{"compound": "Bi4Na3Te8", "space_group": "P-3m1", "method": "r2SCAN meta-GGA", "atomic volume [Å3/atom]": 34}
{"compound": "BaPt3", "space_group": "R-3m", "method": "r2SCAN meta-GGA", "atomic volume [Å3/atom]": 20}
{"compound": "CaMgSi2O6", "space_group": "P1", "method": "r2SCAN meta-GGA", "atomic volume [Å3/atom]": 12, "measured": "CaMgSi2O6 (C2/c): volume = 10.98 Å³/atom (diffraction)"}
{"compound": "ScBeAlC2", "space_group": "P3m1", "method": "r2SCAN meta-GGA", "atomic volume [Å3/atom]": 10}
{"compound": "2H-WS2", "space_group": "P63/mmc", "method": "r²SCAN+rVV10", "atomic volume [Å3/atom]": 18, "measured": "volume = 17.68 Å³/atom (diffraction)"}
{"compound": "CuLaBaO4", "space_group": "I4mm", "method": "r2SCAN meta-GGA", "atomic volume [Å3/atom]": 14}
{"compound": "RuBa2", "space_group": "Fm-3m", "method": "r²SCAN+rVV10", "atomic volume [Å3/atom]": 33}
{"compound": "Be3Ni", "space_group": "Pm-3m", "method": "GGA-PBE", "atomic volume [Å3/atom]": 9}
{"compound": "PdSnF8", "space_group": "C2/m", "method": "r²SCAN+rVV10", "atomic volume [Å3/atom]": 12}
{"compound": "Ni2Ho2Sm", "space_group": "C2/m", "method": "r2SCAN meta-GGA", "atomic volume [Å3/atom]": 22}
{"compound": "Na9N3Cl8", "space_group": "C2/m", "method": "r2SCAN meta-GGA", "atomic volume [Å3/atom]": 21}
{"compound": "Pa2Sb", "space_group": "I4/mmm", "method": "r2SCAN meta-GGA", "atomic volume [Å3/atom]": 27}
{"compound": "VRh5Te2S2", "space_group": "P4mm", "method": "r²SCAN+rVV10", "atomic volume [Å3/atom]": 17}
{"compound": "CdI2-type MgBr2", "space_group": "P-3m1", "method": "r²SCAN+rVV10", "atomic volume [Å3/atom]": 26}
{"compound": "Ru2ThLa", "space_group": "Pm-3m", "method": "r²SCAN+rVV10", "atomic volume [Å3/atom]": 22}
{"compound": "PdRb2As2", "space_group": "Cmcm", "method": "r²SCAN+rVV10", "atomic volume [Å3/atom]": 30}